DFT results

| Crystal | Space group | Case | Functional | Remark | Magnetic moment [μB/atom] | lab value |
|---|---|---|---|---|---|---|
| TiSiCSn | P3m1 | - | PBE | - | 0.30 | - |
| bcc Fe | Im-3m | (111) surface, 4.9 Å film | revPBE | - | 2.64 | - |
| Ni | Fm-3m | - | PBE | - | 0.62 | saturation moment per atom 0.6 μB (bulk) |
| O₄SnV | Cmmm, #65 | - | r²SCAN | - | 0.17 | - |
| NiClI | R3m | - | optB88-vdW | - | 0.67 | - |
| CoCs₃F₆ | Fm-3m, #225 | (110)-oriented surface, 10.2 Å slab | r²SCAN | not the ground state; doubtful: the run may have ended in a false, metastable or unconverged electronic or spin state | 0.40 | - |
| Co₂Fe₃Ni | P4/mmm, #123 | (110)-oriented surface, 4.0 Å slab | PBEsol | - | 2.10 | - |
| L10 iron platinum | - | (110)-oriented surface, 11.4 Å slab | PBEsol | - | 1.66 | - |
| 1T-chromium ditelluride | P-3m1, #164 | - | PW91 | - | 0.82 | saturation moment per atom 0.7 μB (magnetisation) |
| Ge₂MnNi₂ | Cmcm, #63 | (001)-oriented surface, 5.0 Å slab | PBEsol | - | 0.63 | - |
| hcp cobalt | P6₃/mmc, #194 | (0001)-oriented surface, 6.0 Å slab | LDA (VWN) | - | 1.72 | - |
| AlCo₂V | Fm-3m, #225 | (110)-oriented surface, 6.0 Å slab | PBEsol | - | 0.02 | - |